Calculated properties

RuCoSi<sub>4</sub> in R-3m
functional: SevenNet-l3i5 (machine-learned potential)
lowest zone-center optical phonon frequency (negative if imaginary): 78.78 1/cm

lithium hexafluoroaurate in R-3, +1.6% biaxial strain parallel to (0001)
functional: PBEsol
lowest zone-center optical phonon frequency (negative if imaginary): 99.96 1/cm

CoHf<sub>2</sub> in Fm-3m
functional: SevenNet-0 (machine-learned potential)
lowest zone-center optical phonon frequency (negative if imaginary): 93.24 1/cm

HfSSe in P-3m1, external pressure of 8 GPa
functional: PBE+D3(BJ)
lowest zone-center optical phonon frequency (negative if imaginary): 44.55 1/cm

PbZnS<sub>2</sub> in P3m1
functional: PET-OMat-S (machine-learned potential)
lowest zone-center optical phonon frequency (negative if imaginary): 31.63 1/cm

K<sub>5</sub>Cl<sub>4</sub>I in R-3m
functional: PET-OMat-S (machine-learned potential)
lowest zone-center optical phonon frequency (negative if imaginary): 35.33 1/cm

Sc<sub>3</sub>In<sub>2</sub>N<sub>5</sub> in I4/mmm, -2% biaxial strain parallel to (001)
functional: PBEsol
lowest zone-center optical phonon frequency (negative if imaginary): 92.19 1/cm

MnFe<sub>2</sub>Ni<sub>9</sub> in P4/mmm
functional: PET-OMat-S (machine-learned potential)
lowest zone-center optical phonon frequency (negative if imaginary): 113.1 1/cm

Bi<sub>4</sub>Se<sub>3</sub>Te<sub>3</sub>, two-dimensional structure
functional: PBE
lowest zone-center optical phonon frequency (negative if imaginary): 31.86 1/cm

pyrochlore lanthanum dititanate, +1% biaxial strain parallel to (001)
functional: PBEsol
lowest zone-center optical phonon frequency (negative if imaginary): -118.9 1/cm

hexagonal tungsten carbide
functional: r2SCAN
lowest zone-center optical phonon frequency (negative if imaginary): 568.4 1/cm

SrFCl in P63/mmc
functional: PBEsol
lowest zone-center optical phonon frequency (negative if imaginary): 71.60 1/cm

BAs in P63/mmc, +4.5% uniaxial strain along [11-20]
functional: LDA
lowest zone-center optical phonon frequency (negative if imaginary): 29.35 1/cm

SnPbTe2 in P4/nmm
functional: PBEsol
lowest zone-center optical phonon frequency (negative if imaginary): 15.53 1/cm

wurtzite aluminum antimonide, +2% biaxial strain parallel to (10-10)
functional: PBE
lowest zone-center optical phonon frequency (negative if imaginary): 49.78 1/cm

HfSeTe in P2/m, +2.4% [100] uniaxial strain
functional: MACE-MPA-0+D3(BJ) (machine-learned potential)
lowest zone-center optical phonon frequency (negative if imaginary): 52.11 1/cm

InBN<sub>2</sub> in P-6m2
functional: rev-vdW-DF2
lowest zone-center optical phonon frequency (negative if imaginary): -279.7 1/cm

Ga<sub>4</sub>As<sub>3</sub>Bi in Pmm2
functional: r2SCAN
lowest zone-center optical phonon frequency (negative if imaginary): 46.36 1/cm

3R-tungsten disulfide, (0001) plane strained biaxially by -2.25%, remaining dimensions unchanged
functional: r²SCAN+D3(BJ)
lowest zone-center optical phonon frequency (negative if imaginary): 306.6 1/cm
one-third of the trace of the high-frequency dielectric tensor: 10.71
long-wavelength index of refraction (isotropic average): 3.273
double refraction (n<sub>e</sub> − n<sub>o</sub>): -1.166
observed: WS2 (P63/mmc): size of the birefringence 1.31 (roughly, optically negative, for light of 1,550 nm, by spectroscopic ellipsometry, on exfoliated multilayer flakes); unstrained WS2 (3R, R3m): electronic permittivity 19 (in the basal plane, 298 K, derived from reflectance at 0.83 um); unstrained WS2 (layered, uniaxial, P63/mmc): refractive index 2.44 (at 1550 nm, along c, spectroscopic ellipsometry)

InAlPSb in P3m1
functional: r2SCAN
lowest zone-center optical phonon frequency (negative if imaginary): 55.88 1/cm

cinnabar-type mercury telluride, (0001) plane strained biaxially by +2%, remaining dimensions unchanged
functional: PBE
lowest zone-center optical phonon frequency (negative if imaginary): 17.87 1/cm

Sc<sub>2</sub>AlN<sub>3</sub> in I4/mmm
functional: PBEsol
lowest zone-center optical phonon frequency (negative if imaginary): 133.6 1/cm

In<sub>2</sub>GaAsSb<sub>2</sub> in P3m1, external pressure of 3 GPa
functional: PBE
lowest zone-center optical phonon frequency (negative if imaginary): 29.09 1/cm

Ta<sub>7</sub>CrN<sub>8</sub> in P-3m1
functional: SevenNet-l3i5 (machine-learned potential)
lowest zone-center optical phonon frequency (negative if imaginary): -242.2 1/cm